Crystal; Space group; System; Theory; Computed band gap [eV]; expt.
Mo₃Nb₂S₇Se₃; Cm, monoclinic; atomically thin sheet, layer count 1; r2SCAN+D3(BJ); 0.23; -
GaO₃Si; P3̄1m, trigonal; (112̄0) slab, t_film = 9.4 Å; PBEsol+D3(BJ); 3.33; -
C₄HfNb₂Ta; R3m, rhombohedral; (112̄0) slab, t_film = 7.9 Å; HSE; 0.00; -
Al₆NiTi; C2/m, monoclinic; (010) slab, t_film = 9.8 Å; r²SCAN; 0.00; -
silica (SiO₂); Ibam, orthorhombic; -; TPSSh; 7.12; SiO2 (hexagonal, P3121): band gap 8.9 eV (direct)
Ga₄HfV₂; I4/mmm, tetragonal; (101) slab, t_film = 12.0 Å; HSE; 0.00; bulk Ga4HfV2 (I4/mmm): band gap 0 eV (a metal, no gap)
vanadium diselenide (VSe₂); P6̄m2, hexagonal; atomically thin sheet, 3 monolayers; DFT-LDA; 0.00; -
AuNb; Cmme, orthorhombic; -; HSEsol+SOC; 0.00; -
HLaS₂; P2₁/m, monoclinic; (100) slab, t_film = 15.6 Å; HSEsol; 3.56; -
Ba₂GaPdRh; P4/nmm, tetragonal; (100) slab, t_film = 8.9 Å; r2SCAN+SOC; 0.00; -
FLuO₃Se; P2₁/m, monoclinic; (010) slab, t_film = 6.9 Å; HISS; 6.57; -
AgSc₅Se₈; F4̄3m, cubic; -; SCAN0; 3.09; -
AlLaO₆W; P312, trigonal; (112̄0) slab, t_film = 7.6 Å; HISS+SOC; 4.99; -
ordered Ga₀.₄Al₀.₆N; I4/mmm, tetragonal; (110) slab, t_film = 8.2 Å; optPBE-vdW; 1.38; Ga0.4Al0.6N (alloy, wurtzite, P63mc): band gap 4.72 eV (film, 295 K, optical transmission)
Sr3PbTe4; P4/mmm; (110) surface, 9.8 Å film; HSE; 1.92; -
BLa₂Pd₆; R3̄m, rhombohedral; -; HSEsol; 0.00; -
AsCdGaSe; R3m, rhombohedral; -; HSE; 1.01; -
Al₄IrNi₂Ru; R3̄m, rhombohedral; (112̄0) slab, t_film = 6.2 Å; HSE; 0.00; -
ordered ZnSn₀.₅Ge₀.₅N₂; Pmn2₁, orthorhombic; -; HSE; 1.95; -
Ba₅GaMg₄; -; (110) thin film, parent-cubic {110} orientation, with a thickness of about 9 Å; HSEsol; 0.00; -
AlCu₂Pt; C2/m, monoclinic; (010) slab, t_film = 6.9 Å; DFT-LDA; 0.00; -
digallium pentatelluride (Ga₂Te₅); I4/m, tetragonal; -; r²SCAN; 1.28; Ga2Te5 (I4/m): smallest direct gap 1.36 eV (film, optical absorption corrected for scattering)
Cd₂HgSSe₂; I4̄m2, tetragonal; -; HSE; 1.00; -
ordered InSe₀.₂₅S₀.₇₅; P1, triclinic; -; rev-vdW-DF2; 0.78; -